First-principles data

| compound | symmetry | case | method | result | experiment |
|---|---|---|---|---|---|
| alpha-Sn | Fd-3m | - | DFT (LDA) | volume 33.0 Å³/atom | volume 34.19 Å³/atom (diffraction) |
| Cd2I3Cl | R-3m | two-dimensional (2D) nanosheet, 3 layers | HSE06@PBE | calculated min. direct gap 2.891 eV | - |